{"formula": "Na2ClF", "sg": "#123", "xc": "PBE+D3(BJ)", "volume per atom [Å3/atom]": 17.7}
{"formula": "hexagonal close-packed Re", "case": "+3% equibiaxial strain in (10-10), other strain components zero", "xc": "DFT-PBEsol", "remark": "doubtful", "mean carrier speed at the Fermi energy [10⁵ m/s]": 4.838}
{"formula": "HfAlB4", "sg": "#47", "xc": "PET-OMAD-S (machine-learned potential)", "shear sound speed (polycrystalline) [km s⁻¹]": 4.361, "θD^el [K]": 687.0}
{"formula": "ordered CuIn0.5Ga0.5O2", "sg": "#166", "xc": "DFT-PBEsol", "lowest zone-centre optic mode frequency (negative when imaginary) [cm^-1]": 41.26}
{"formula": "bcc Nb", "case": "at a pressure of 6 GPa", "xc": "DFT-PBEsol", "a-axis lattice constant [angstrom]": 3.241, "density ρ [g/cm^3]": 9.064, "mean nearest-neighbour distance [angstrom]": 2.807, "shortest Nb–neighbor distance in the first coordination shell [angstrom]": 2.807, "maximum first-shell Nb–neighbour separation r_max [angstrom]": 2.807, "ΔV/V [%]": -3.018, "experiment": "Nb (body-centred cubic, Im-3m) at ambient pressure: a = 3.3 Å (300 K, X-ray diffraction); Nb (cubic, Im-3m) at ambient pressure: density = 8.57 g/cm³ (298 K)"}
{"formula": "L12 ScAl3", "sg": "Pm-3m", "xc": "DFT (LDA)", "electronic DOS in a window of about ±0.2 eV centered on the Fermi energy [states/eV per atom]": 0.315, "mean carrier speed at the Fermi energy [10⁵ m/s]": 7.357}
{"formula": "AuSn3", "sg": "#221", "case": "at the lattice parameters of AuCu3", "xc": "DFT-PBEsol", "electronic DOS in a window of about ±0.2 eV centered on the Fermi energy [states/eV per atom]": 0.299, "mean carrier speed at the Fermi energy [10⁵ m/s]": 12.44}
{"formula": "GaScN2", "sg": "P3m1", "case": "on the lattice of GaAlN2", "xc": "rSCAN", "computed minimum direct energy gap [eV]": 3.470}
{"formula": "zinc-blende ZnSe", "sg": "#216", "xc": "DFT-PBEsol", "computed VBM–CBM gap [eV]": 1.23, "experiment": "band gap = 2.6 eV (300 K)"}
{"formula": "KSe3Br", "sg": "#160", "xc": "DFT-PBEsol", "heat of formation [eV/atom]": -0.38}
{"formula": "InBNP", "sg": "#156", "xc": "PET-OMAD-S (machine-learned potential)", "bulk modulus B [GPa]": 131}
{"formula": "tetragonal YC2", "sg": "#139", "xc": "DFT-PBEsol", "a-axis lattice constant [angstrom]": 3.625, "length of lattice vector c [angstrom]": 6.149, "density ρ [g/cm^3]": 4.643, "mean nearest-neighbour distance [angstrom]": 1.675, "shortest Y–neighbor distance in the first coordination shell [angstrom]": 2.424, "maximum first-shell Y–neighbour separation r_max [angstrom]": 2.644, "experiment": "a = 3.664, c = 6.169 Å (diffraction), density = 4.528 g/cm³ (CaC2 type)"}